Computed values

We ran hybrid DFT (HSE06) on an Au-for-Rh substitution (Au_Rh) (site 1 of 3) in orthorhombic La2Rh5B4 in No. 69 (1 in 15) and found that its energy of substitution is 2.40 eV.
When RuIr3S8 in R-3 is calculated with hybrid DFT (HSE06), the computed energy band gap is 0.00 eV.
We ran r²SCAN+rVV10 on a Hf-for-vanadium substitution (Hf_V) in B2 VRu in No. 221 (1 in 16) and found that its DOS near EF (about ±0.4 eV) is 1.454 states/eV per atom.
When neutral interstitial Cu (Cu_i) in tetragonal gallium nitride in No. 136 (32-atom cell, Ga-rich) is calculated with SOGGA11 (remark: doubtful: it includes the strain energy of another functional's geometry), the formation energy E_f is 4.20 eV.
When hexagonal NbNi2Al in No. 194 is calculated with hybrid DFT (HSE06), the DOS near EF (about ±0.4 eV) is 0.376 states/eV per atom.
When monoclinic Ta2W3S8Se2 in No. 8 is calculated with PET-MAD-S 1.6 (machine-learned potential) (remark: doubtful: it includes the strain energy of another functional's geometry), the formation energy from the elements is -1.00 eV atom⁻¹.
When TiPtAg in P2/m is calculated with DFT (PBEsol), the unit cell dimension a is 4.048 Å, the b lattice parameter is 3.922 Å, the unit-cell parameter c is 6.285 Å, the volumetric mass density is 12.33 g/cm³, the mean nearest-neighbour distance is 2.723 Å and the mean separation ⟨d⟩ between platinum and its 12 closest neighbors is 2.785 Å.
When a (11-20) slab of trigonal RuTlTeO6 in No. 149 (10.5 Å film) is calculated with DFT (r2SCAN) (remark: doubtful: it includes the strain energy of another functional's geometry), the surface energy is 0.67 J m⁻².
We ran DFT (PBEsol) on the (100) surface of RhNiCu2 in I-4m2 (3.6 Å film) and found that its surface energy is 2.12 J m⁻².
We ran PET-MAD-S 1.6 (machine-learned potential) on F substituting for S in HfTaSSe3 in P3m1 (1 in 4) (remark: doubtful: it includes the strain energy of another functional's geometry) and found that its energy of substitution is -1.74 eV.
When WMo4Ni in P-1 is calculated with EAM (force field), the incompressibility is 227 GPa.
When a neutral N vacancy (site 2 of 4) in W3Mo5N4 in Pmm2 (24-atom cell) is calculated with DFT (r2SCAN), the DOS near EF (about ±0.4 eV) is 0.545 states/eV per atom.
When the (010) surface of Pb3SeTe2 in C2/c (6.7 Å film) is calculated with DFT (LDA), the computed energy band gap is 0.00 eV.
We ran DFT (LDA) on a (100) film of BaPt4Si4 (about 13 Å thick (on the ordered crystal's own axes), with Ir for the outermost Pt) (remark: doubtful) and found that its DOS near EF (about ±0.2 eV) is 0.325 states/eV per atom.
We ran hybrid DFT (HSE06) on Ga substituting for In (site 2 of 4) in In4N3P in P3m1 (1 in 16) (remark: doubtful: it includes the strain energy of another functional's geometry) and found that its energy of substitution is -0.20 eV.
We ran DFT (r2SCAN) on a Re-for-Mn substitution (Re_Mn) in tetragonal SrMnP in No. 129 (1 in 8) (remark: doubtful) and found that its energy of substitution is -0.49 eV.
When a (100) slab of tetragonal nickel antimonate in No. 136 (9.3 Å film) is calculated with HISS, the computed energy band gap is 3.46 eV. Measurements on NiSb2O6 (tetragonal trirutile, P42/mnm) find a band gap of 3.2 eV (powder, nanostructure, UV-vis absorption).
When Ta2VO6 in Cm is calculated with DFT (r2SCAN), the V/N is 11.6 A^3/atom. In the lab, Ta2VO6 (P42/mnm) shows a volume of 11.05 Å³/atom (diffraction).
When a thin film exposing the (001) face of YMnGe (about 14 Å thick (on the ordered crystal's own axes), with Ga for the outermost Y) is calculated with HISS, the DOS near EF (about ±0.2 eV) is 0.336 states/eV per atom, the near-EF spin polarization is -59.95 % and the maximum local spin moment is 4.093 μ_B.
We ran PET-OMat-S (machine-learned potential) on a (100) slab of orthorhombic Mg8Pd2Sn3 in No. 65 (13.0 Å film) and found that its surface energy is 0.47 J m⁻².
We ran hybrid DFT (HSE06) on AgAlSnSe4 in I-4 and found that its computed widest band gap in the vicinity of the Fermi level is 2.156 eV and its computed energy gap between occupied and unoccupied states is 2.156 eV. Experimentally, AgAlSnSe4 (tetragonal) has a band gap of 1.85 eV.
When a (11-20) slab of trigonal ScInN2 in No. 156 (5.3 Å film) is calculated with HISS, the electron affinity is 3.04 eV.
We ran N12 on the (101) surface of Sc3GeN in P4/mbm (7.1 Å film) and found that its DOS near EF (about ±0.2 eV) is 0.861 states/eV per atom.
When Y2Pd3Pt3Si in P1 is calculated with DFT (PBEsol), the formation energy from the elements is -1.01 eV atom⁻¹.
We ran DFT (PBEsol) on a (010) slab of orthorhombic In2Al in No. 70 (9.7 Å film) and found that its vacuum work function is 4.04 eV.
When a (100) slab of tetragonal AgCuHgSiS4 in No. 82 (5.5 Å film) is calculated with hybrid DFT (HSE06), the electron affinity is 4.45 eV.
We ran r²SCAN+D3(BJ) on a 2D sheet of monoclinic Zr3S3Se2Te in No. 8 (1 layer) and found that its cleavage energy is 0.32 J m⁻².
When rock-salt MgSe in Fm-3m is calculated with MS-B86bl, the V/N is 20.9 A^3/atom.
We ran DFT (r2SCAN) on orthorhombic Pt6CoAl2 in No. 69 and found that its maximum local spin moment is 2.054 μ_B.
When an Al-for-Zn substitution (Al_Zn) in trigonal BaLaAu2Zn2 in No. 164 (1 in 8) is calculated with r²SCAN+SOC, the energy of substitution is -0.07 eV.
We ran DFT (PBEsol) on Pd5S2 in C2/c and found that its formation energy from the elements is -0.26 eV atom⁻¹.
When a 2D sheet of monoclinic Mo3S2Se3Te in No. 8 (1 layer) is calculated with r²SCAN+D3(BJ) (remark: doubtful), the directionally averaged hole effective mass (harmonic mean) is 6.529 mₑ.